BeH₃Na in No. 167 by HSE → volume 12 Å³ per atom
BaPd₂Te₂ in No. 139 by GGA-PBE → volume 27 Å³ per atom
B₂MgO₄ in No. 82 by r²SCAN → volume 8 Å³ per atom
FeP₃ in No. 62 by r²SCAN → volume 14 Å³ per atom
ClGeI₂Tl in No. 6 by r2SCAN+rVV10 → volume 37 Å³ per atom
AsHf₂RbS₃ in No. 6 by GGA-PBE → volume 28 Å³ per atom
CaMnCdP2 in P21/m by r2SCAN+rVV10 → volume 21 Å³ per atom
NbSiZr in No. 62 by r²SCAN → volume 18 Å³ per atom
Cr₂S₃ in No. 167 by r²SCAN → volume 17 Å³ per atom
cubic GaSb by r2SCAN+rVV10 → volume 28 Å³ per atom
Ba₃Ir₂Sr in No. 164 by r²SCAN → volume 43 Å³ per atom
CsIn₅Te₈ in No. 12 by r2SCAN+rVV10 → volume 35 Å³ per atom
C₂RuTh in No. 38 by r²SCAN → volume 14 Å³ per atom
NiPdSc₂ in No. 225 by r²SCAN → volume 17 Å³ per atom
AsI₆P in No. 143 by r2SCAN+rVV10 → volume 40 Å³ per atom
α-CdCs₂I₄ by r2SCAN+rVV10 → volume 47 Å³ per atom [experimental value: volume = 48.51 Å³/atom (diffraction)]
Ba2CdGa in Fm-3m by LDA → volume 32 Å³ per atom
AlGeNaSe₄ in No. 23 by r2SCAN+rVV10 → volume 26 Å³ per atom
B₂Co₃Pa in No. 191 by GGA-PBEsol → volume 11 Å³ per atom
Li3TlCl2 in P-3m1 by r2SCAN+rVV10 → volume 19 Å³ per atom
otavite (CdCO3) in R-3c by r²SCAN → volume 12 Å³ per atom [experimental value: volume = 11.39 Å³/atom (diffraction)]
BrCl₂Li₂Na in No. 36 by r²SCAN → volume 24 Å³ per atom
Ti2ZnAl5 in I4/mmm by r²SCAN → volume 15 Å³ per atom
C₈MoNb₈ in No. 162 by GGA-PBEsol → volume 12 Å³ per atom